DFT (PBEsol) run on β-cristobalite silicon(IV) oxide in I-42d, (110) in-plane biaxial strain of -4.5% finished: mean atomic volume = 14 A^3/atom; vs measured: unstrained SiO2 (P3221): volume 12.56 Å³/atom (diffraction)
DFT (r2SCAN) run on antifluorite dilithium selenide finished: mean atomic volume = 18 A^3/atom; vs measured: volume 18.05 Å³/atom (diffraction)
PET-OMAD-S (machine-learned potential) run on monoclinic NaInSe2 in C2/m finished: mean atomic volume = 24 A^3/atom; vs measured: NaInSe2 (R-3m): volume 23.79 Å³/atom (diffraction)
DFT (PBEsol) run on tetragonal YPd2Si2 in I4/mmm finished: mean atomic volume = 17 A^3/atom